First-principles data

PET-OMAD-S (machine-learned potential) run on 4H-SiC (P63mc), started as P63mc finished: bulk modulus = 213 GPa [lab value: bulk modulus 220 GPa (4H, 300 K, adiabatic, from measured elastic constants)]
r2SCAN run on tetragonal ordered Ba0.5Ca0.5WO4 (No. 119) (remark: without LO-TO splitting) finished: top optical phonon = 985 cm⁻¹
r2SCAN+D3(BJ) run on monoclinic Ca2PbBr6 (No. 12), -1.2% biaxial strain in the (001) plane finished: volume = 33.1 Å³ per atom
LDA run on Be2AsN3 (Cmc21) finished: hole mass (harmonic mean over directions) = 0.823 m_e
TPSSh run on gamma-InSe finished: computed smallest direct gap = 1.031 eV [lab value: smallest direct gap 1.35 eV (rhombohedral)]
rVV10 run on monoclinic SnBr2 (No. 12), +1.5% uniaxial strain along [100], other dimensions held finished: computed smallest direct gap = 1.922 eV [lab value: unstrained SnBr2 (Pnma): band gap 3.4 eV (powder, 300 K, diffuse reflectance)]
PBEsol run on rhombohedral NaCd2InBr6 (No. 146) finished: elastic Debye temperature = 129.9 K
PET-OMat-S (machine-learned potential) run on PbSi2CGe2 (P3m1), +3% biaxial strain in the (11-20) plane, other dimensions held (remark: without LO-TO splitting) finished: top optical phonon = 657 cm⁻¹